Computed values

VPd3 (Pm-3m), +2.4% biaxial strain in the (111) plane, other dimensions held by r2SCAN (remark: not the ground state) -> N(E) within ~0.2 eV of EF 0.878 states/eV per atom, Fermi velocity averaged over the Fermi surface 3.046 10⁵ m/s, degree of spin polarisation around EF 49.82 %, largest local magnetic moment (spin contribution) 1.956 μB, E_strain 19.53 meV atom⁻¹, mean in-plane normal stress in the tension-positive convention 8.180 GPa
Au1 Pb1 Sb1 (F-43m) by PET-OMat-S (machine-learned potential) -> vL (polycrystal) 2.502 km s⁻¹, speed of sound (shear waves, polycrystal) 0.828 km s⁻¹, ΘD (elastic) 92.28 K
InAl5As3Bi3 (P3m1) by r2SCAN -> minimum optical phonon frequency ω_min at the Γ point (imaginary modes negative) 27.39 cm^-1, average lattice thermal conductivity at 300 K 15.02 W/mK, κph(300 K) perpendicular to the c axis 18.03 W/mK, isotopically pure lattice thermal conductivity κ_pure at 300 K, averaged over x, y and z 15.03 W/mK
Ga1 Ir3 La2 (R-3m) by PET-OMat-S (machine-learned potential) -> Voigt–Reuss–Hill shear modulus 40.48 GPa, VRH Young's modulus 110.8 GPa, C11 226.3 GPa, C12 83.38 GPa, C13 100.6 GPa, C33 256.7 GPa
Mg1 Pb1 S2 (C2/m) by PBEsol -> heat of formation -0.97 eV atom⁻¹
As1 Sb3 (R-3m) by optB88-vdW (remark: without LO-TO splitting) -> highest Γ-point phonon frequency 184 cm^-1
tetragonal lead(II) titanate (P4mm), under biaxial strain of +1% in the (110) plane by r2SCAN -> minimum optical phonon frequency ω_min at the Γ point (imaginary modes negative) 95.26 cm^-1, κph(300 K) perpendicular to the c axis 5.970 W/mK; vs measured: unstrained PbTiO3 (P4mm): thermal conductivity 2 W/(m K) (single crystal)
Al1 C1 Lu1 O1 (R-3m), in the ScAlCO lattice by HSE06 -> average nearest-neighbor distance 1.961 angstrom, average nearest-neighbor distance at the 6-coordinate Lu site 2.284 angstrom
Cd2 Ra1 Sb2 (P-3m1) by HSE06 -> cell volume per atom 34.0 Å^3/atom
S1 Te3 Zn4 (Amm2) by Stillinger-Weber (force field) -> minimum optical phonon frequency ω_min at the Γ point (imaginary modes negative) 69.02 cm^-1
Ag1 H6 Ir1 K2 (P-3m1) by TPSS -> average electron effective mass 0.70 m0
Ca1 Mg1 O4 Sr2 (I-4m2) by HSE06 -> theoretical Eg 5.13 eV
Ca1 Ra3 Se3 Sr2 Te3 (Cm) by N12 -> reciprocal of the direction-averaged inverse hole effective mass 0.434 m0
Ag2PbSiS2Se2 (Fmm2) by LDA -> reciprocal of the direction-averaged inverse hole effective mass 0.578 m0
CdIn2Se4 (cadmium indium selenide) (I422) by r2SCAN -> D_calc 5.770 g/cm3, average nearest-neighbor distance 2.692 angstrom, unit-cell parameter a 7.515 angstrom, lattice parameter c 6.705 angstrom, average nearest-neighbor distance at the 8-coordinate Cd site 3.211 angstrom; vs measured: CdIn2Se4 (tetragonal pseudocubic, P-42m): density 5.54 g/cm³
Ga1 Hf1 Sc2 (P4/mmm) by HSE06 -> ΘD (elastic) 338.3 K
Br3 Cl3 Rb2 V2 (Pm) by r2SCAN (remark: not the ground state; doubtful: two programs disagree under PBEsol) -> D_calc 3.559 g/cm3, average nearest-neighbor distance 2.753 angstrom, unit-cell parameter a 7.237 angstrom, unit-cell edge length b 6.304 angstrom, lattice parameter c 7.262 angstrom, mean Br–neighbor distance (2 nearest neighbors) 2.648 angstrom
Sc3PtZn2 (P-3m1) by SOGGA11 -> N(E) within ~0.2 eV of EF 0.673 states/eV per atom
Ni3 W1 Zn2 (P4/mmm) by r2SCAN -> unit-cell parameter a 2.665 angstrom, lattice parameter c 10.20 angstrom, D_calc 11.25 g/cm3, average nearest-neighbor distance 2.517 angstrom, mean Zn–neighbor distance (12 nearest neighbors) 2.555 angstrom
Ga7NAs6 (I-4m2) by r2SCAN -> average electron effective mass 0.05 m0
YRh2Sn (I4/mmm) by HSE06 -> N(E) within ~0.2 eV of EF 0.257 states/eV per atom, Fermi velocity averaged over the Fermi surface 7.715 10⁵ m/s
Ga1 Si1 Sr1 (I41md) by PET-MAD-S 1.6 (machine-learned potential) -> bulk modulus B0 53 GPa
CaLaPdZn (F-43m), on the lattice of CaLaPdAu by PBEsol -> ρ(300 K) 31.0 μΩ cm
Co2FeAl (P4/mmm) by HSE06 -> C13 94.22 GPa, C33 250.3 GPa, C44 154.1 GPa, largest local magnetic moment (spin contribution) 3.193 μB, Hill-averaged Poisson ratio 0.187, vL (polycrystal) 6.500 km s⁻¹; vs measured: CoFe0.5Al0.5 (Pm-3m): ordered moment 2.68 μB (film, 10 nm, for Fe, 300 K, XMCD sum rules)